We ran DFT (PBEsol) on Ga2Ge2O7 [C2/m] and found that its shear sound speed (polycrystalline) is 3.275 km/s and its Debye temperature ΘD from the average sound velocity is 486.9 K.
We ran DFT (r2SCAN) on CaMg2CdO4 [Cmmm] (remark: doubtful: two programs disagree under PBEsol) and found that its lowest Γ-point phonon frequency excluding acoustic modes (imaginary reported as negative) is 84.12 cm^-1.
We ran rVV10 on Zn₄Te₃O [P4̄3m] and found that its formation energy is -0.53 eV/atom.
We ran AM05 on Nb2WB6 [R-3m] (on the lattice of Mo2WB6) and found that its density of states within about 0.2 eV of the Fermi energy is 0.388 states/eV per atom.
We ran PET-MAD-S 1.6 (machine-learned potential) on Hg₃Se₂Te [Imm2] and found that its bulk modulus B0 is 43 GPa.
When CaCo₂BP [I4mm] is calculated with hybrid DFT (HSE06), the lowest Γ-point phonon frequency excluding acoustic modes (imaginary reported as negative) is 176.9 cm^-1.
When NaIrTe₂ [P3̄m1] is calculated with hybrid DFT (HSE06), the calculated Eg is 1.18 eV.
When NiAuSn [I4/mmm] (uniaxial strain ∥ [100]: +0.75%) is calculated with DFT (LDA), the density of states within about 0.2 eV of the Fermi energy is 0.657 states/eV per atom, the strain-induced change in total energy is 0.313 meV per atom and the uniaxial tensile stress (negative in compression) is 0.760 GPa.
When Ga₂Al₂AsBi₃ [P3m1] is calculated with PET-OMat-S (machine-learned potential), the bulk modulus B0 is 39 GPa.
We ran r2SCAN+SOC on Ta3AlC2 [P63/mmc] (+1% uniaxial strain along [0001]) and found that its atomic volume is 13.3 Å^3/atom. In the lab, unstrained Ta3AlC2 (P63/mmc) shows a volume of 13.32 Å³/atom (293 K, diffraction).
We ran DFT (r2SCAN) on K3RbSn2As4 [Cm] and found that its formation energy is -0.54 eV/atom.
When Ta₂Pb [I4/mmm] (biaxially strained by -1.2% in the (110) plane) is calculated with DFT (r2SCAN), the atomic volume is 19.4 Å^3/atom.
We ran hybrid DFT (HSE06) on wurtzite MgSe (biaxially strained by -4.5% in the (101̄0) plane) (remark: without LO-TO splitting) and found that its top zone-centre optical mode is 304 cm^-1.
When Si3Ge2Sn [I-4m2] is calculated with PET-OMat-S (machine-learned potential), the formation energy is 0.08 eV/atom.
We ran DFT (r2SCAN) on SrMg₂Si₂ [I4/mmm] (cell parameters taken from BaMg₂Si₂) and found that its bulk resistivity at room temperature is 59.5 μΩ·cm.
When Nb₂NiSi₂ [P4/mbm] is calculated with DFT (PBEsol), the elastic tensor component C33 is 267.9 GPa, the elastic tensor component C44 is 150.5 GPa, the ν (Hill average) is 0.289, the longitudinal wave velocity of the polycrystalline aggregate is 6.924 km/s, the shear sound speed (polycrystalline) is 3.773 km/s and the Debye temperature ΘD from the average sound velocity is 518.2 K.